{"compound": "W₄MoNbCN₅", "space_group": "No. 6", "method": "PBEsol", "mean atomic volume [Å3/atom]": 10}
{"compound": "C₈H₄As₂", "space_group": "No. 14", "system": "pressurized to 4 GPa", "method": "TASK", "computed min. direct gap [eV]": 1.314}
{"compound": "beta-Nb2C", "space_group": "P-31m", "system": "at 6 GPa", "method": "r2SCAN", "ΔV/V_0 [%]": -2.262}
{"compound": "Pb4S3Te", "space_group": "Amm2", "method": "r2SCAN", "mean atomic volume [Å3/atom]": 29}
{"compound": "InIrSr₂O₆", "space_group": "No. 12", "system": "+1.5% biaxial strain in (001), no Poisson relaxation", "method": "PBEsol", "net spin moment [Bohr magnetons per atom]": 0.2}
{"compound": "AlIrZrBe", "space_group": "No. 111", "method": "r2SCAN-L", "reflectance at 589 nm [%]": 49.79, "index of refraction at 589 nm": 4.160, "imaginary part of the refractive index at 589 nm": 2.553, "index of refraction at 193 nm": 1.595, "imaginary part of the refractive index at 193 nm": 2.574}
{"compound": "monoclinic indium monoselenide", "space_group": "No. 12", "method": "rVV10", "computed bandgap [eV]": 0.6, "experiment": "InSe (γ): band gap 1.25 eV (direct, bulk)"}
{"compound": "CsCl-type CuPd", "method": "mBEEF", "avg. Fermi velocity v_F [10⁵ m/s]": 3.084}
{"compound": "Al₅InN₅Sb", "space_group": "No. 156", "method": "rev-vdW-DF2", "ΔH_f [eV/atom]": -1.2}
{"compound": "NiV₅", "space_group": "No. 194", "system": "+1.8% shear deformation between [11̄00] and [0001]", "method": "MACE-MPA-0 (machine-learned potential)", "strain energy [meV atom⁻¹]": 0.563, "shear component of the stress tensor [GPa]": 0.764}
{"compound": "Au₂Nb", "space_group": "No. 191", "system": "+3% biaxial strain in (0001), no Poisson relaxation", "method": "r2SCAN", "remark": "doubtful", "avg. Fermi velocity v_F [10⁵ m/s]": 5.602}
{"compound": "carbon ditelluride (CTe₂)", "space_group": "No. 136", "method": "AK13", "computed bandgap [eV]": 1.7}
{"compound": "ZrLuSi₂", "space_group": "No. 38", "system": "lattice fixed to that of YLuSi₂", "method": "r2SCAN", "K_0 [GPa]": 75}
{"compound": "C₈H₁₂O₄", "space_group": "No. 2", "method": "PBEsol+D3(BJ)", "mean atomic volume [Å3/atom]": 8, "experiment": "volume 8.83 Å³/atom (296 K, diffraction)"}
{"compound": "MnP-type nickel germanide", "system": "+0.75% shear deformation between [010] and [100]", "method": "PBEsol", "DOS within ~0.2 eV of E_F [states/eV per atom]": 0.300, "strain energy [meV atom⁻¹]": 0.279, "shear component of the stress tensor [GPa]": 0.897}
{"compound": "AlPt₅", "space_group": "No. 123", "method": "PET-OMat-S (machine-learned potential)", "mean atomic volume [Å3/atom]": 15}